Computed values

Co2TeO3Cl2 [P2_1/m], atomically thin sheet, 1L / N12 / largest spin moment on one atom 2.439 μB
MgZn2O3 [Pmn21], neutral Zn-on-Mg antisite, 48-atom cell / mBEEF / calculated widest gap near the Fermi level 1.898 eV / calculated gap between filled and empty levels 1.898 eV; vs measured: MgZn2O3 (alloy, P63mc): band gap = 3.99 eV (film, optical transmission)
Ti4Fe2Ir4Pd2Zn3Ga [Fmm2] / MACE-MPA-0 (machine-learned potential) / transverse speed of sound in a polycrystal 2.096 km/s / elastic Debye temperature 291.3 K
Ti4CoAg [P4/mmm] / EAM (force field) (remark: without LO-TO splitting) / highest zone-center phonon 285 cm⁻¹
BaCuBi [P-6m2] / PBEsol / bulk modulus 44 GPa
SrNiAl2 [R3m], (11-20) surface plane, 10.5 Å slab / HSE06 (remark: doubtful: it includes the strain energy of another functional's geometry) / surface energy 1.00 J/m²
TiNiSb [F-43m] / HSE06 / density of states within about 0.2 eV of the Fermi level 0.606 states/eV per atom / mean Fermi velocity 4.310 10⁵ m/s
MnFe2Co [P-6m2], (11-20) surface plane, 7.3 Å slab / PBEsol (remark: doubtful) / surface energy 3.32 J/m²
Fe2Ni7 [P-31m] / BEEF-vdW (remark: doubtful: it includes the strain energy of another functional's geometry) / formation energy -0.02 eV per atom
Ti2Ni2CuAl5 [P4/mbm], (100) surface plane, 17.4 Å slab / PBEsol / surface energy 2.10 J/m²
Ti7VSi8 [Pmmm] / AM05 / density of states within about 0.4 eV of the Fermi level 0.642 states/eV per atom
Mn2CoAl [P4mm], (110) surface plane, 6.0 Å slab / BEEF-vdW / density of states within about 0.2 eV of the Fermi level 0.731 states/eV per atom / spin polarisation near the Fermi level -27.04 % / largest spin moment on one atom 3.622 μB
MgPt5P [P4/mmm] / HSE06 / density of states within about 0.4 eV of the Fermi level 0.292 states/eV per atom
BaLa2ZnO5 [I4/mcm], Cd substituting for Zn, 1 out of 4 / PBEsol+D3(BJ) (remark: doubtful: it includes the strain energy of another functional's geometry) / substitution energy 1.75 eV
wolframite-type scandium tantalate / SevenNet-0 (machine-learned potential) / formation energy -3.24 eV per atom
BaPdInGa [R3m], (11-20) surface plane, 6.7 Å slab / r²SCAN (remark: doubtful) / density of states within about 0.2 eV of the Fermi level 0.687 states/eV per atom